Simulation summary

(11-20)-oriented Mg2CdZn2S5 surface [R3m], t_film = 3.9 Å by PET-OMat-S (machine-learned potential) → surface energy 0.33 J/m2
SrCa6Pb [P4/mmm] by PBEsol → density of states within about 0.4 eV of the Fermi level 0.890 states/eV per atom
PtNiGeSi [P21/m] by PET-OMat-S (machine-learned potential) → bulk modulus 142 GPa
Bi2Te2S [R3m] by SevenNet-l3i5+D3(BJ) (machine-learned potential) → volume 30.1 Å³/atom; vs lab value: Bi2Te2S (R-3m): volume 32.48 Å³/atom (diffraction)
(110)-oriented half-Heusler ZrPtSn surface, t_film = 11.3 Å by r²SCAN+D3(BJ) (remark: doubtful: it includes the strain energy of another functional's geometry) → surface energy 2.20 J/m2
PbSnI6 [R3] by HSE03 → calculated smallest direct gap 1.173 eV
CsMgBr3 [R-3m] by PBEsol → mean electron mass 0.35 m_e
(100)-oriented GeSc2SeTe3 surface [Imm2], t_film = 8.7 Å by r²SCAN → ionization energy 4.79 eV
BiAsSb6Se12 [Pm] by HSE06 (remark: doubtful: the step to a band edge, which was taken from another method's bands, may not hold here) → calculated band gap 0.16 eV
Ta4CN [P-3m1], S dopant on a C site (S_C), on 1 of 4 sublattice sites by PBEsol (remark: doubtful) → substitution energy 1.97 eV
Ti3CN2 [C2/c] by PBEsol → energy of formation -1.65 eV/atom
ScInAlGaO6 [R3] by PBEsol → energy of formation -2.56 eV/atom
Li6FeNiN4 [I222], neutral Li monovacancy (V_Li) (next to 4 N), supercell size: 24 atoms by LDA → mean outward shift of the defect site's first shell of neighbours 0.076 Å, largest shift of a host atom 0.345 Å
(100)-oriented PtPdSi surface [C2/m], t_film = 13.1 Å by r²SCAN → calculated band gap 0.00 eV
Na2NiO2 [C2/m], Cu dopant on a Ni site (Cu_Ni), on 1 of 7 sublattice sites by r²SCAN+rVV10 → net spin moment of the cell 1 μB, largest spin moment on one atom 0.617 μB
SnGe3Si2N8 [Pm], Bi dopant on a Ge site (Bi_Ge) (site 3 of 3), on 1 of 6 sublattice sites by PBEsol → calculated widest gap near the Fermi level 1.178 eV, calculated gap between filled and empty levels 0.000 eV
(11-20)-oriented MgScGaO4 surface [R3m], t_film = 4.9 Å by PBEsol → electron affinity 2.57 eV
(11-20)-oriented Ga5PAs2Sb2 surface [R3m], t_film = 6.2 Å by PBE (remark: doubtful: it includes the strain energy of another functional's geometry) → surface energy 0.47 J/m2
(11-20)-oriented AlInO3 surface [R3c], t_film = 7.7 Å by WC → electron affinity 4.76 eV
rock salt PbTe [Fm-3m], Se dopant on a Te site (Se_Te), on 1 of 16 sublattice sites by PBE → substitution energy -0.17 eV
Fe2Co, (010) slab, approx. thickness: 8 Å, orientation: {110} (parent cubic basis) by PBEsol → work function 5.02 eV
Ba3AlAs3 [Cmce], neutral Li interstitial defect (Li_i), 28-atom cell, chemical potentials of the pure elements by RPBE (remark: doubtful: it includes the strain energy of another functional's geometry) → defect formation energy 0.58 eV
Mo2SSe3 [Cm], sheet, 1 layer by LDA (remark: doubtful) → electron affinity 3.98 eV
NiP2SnSe6 [C2], free-standing 2D crystal, thickness of 2 layers by rev-vdW-DF2 → largest spin moment on one atom 1.012 μB
Hf3Zr3N6S2O [Cm] by r²SCAN → energy of formation -2.04 eV/atom
(010)-oriented ZrTa surface [Cmmm], t_film = 14.3 Å by EAM (force field) → surface energy 1.58 J/m2
SnBiSbTe4 [C2/m] by PET-MAD-S 1.6 (machine-learned potential) → elastic Debye temperature 139.0 K
(10-10)-oriented delafossite CuRhO2 surface [R-3m], t_film = 5.4 Å by PBE → work function 4.99 eV
SbFeO3 [R3c], neutral O monovacancy (V_O), 30-atom cell, chemical potentials of the pure elements by PBEsol → defect formation energy 3.42 eV
BaSr2Sn3O9 [P-3m1] by PBE+D3(BJ) → volume 14.2 Å³/atom
melonite (NiTe2), (10-10) slab, t_film = 10.0 Å by PBE → surface energy 0.40 J/m2
(001)-oriented orthorhombic LaTiO3 surface [Pnma], t_film = 5.5 Å by PBEsol → work function 2.63 eV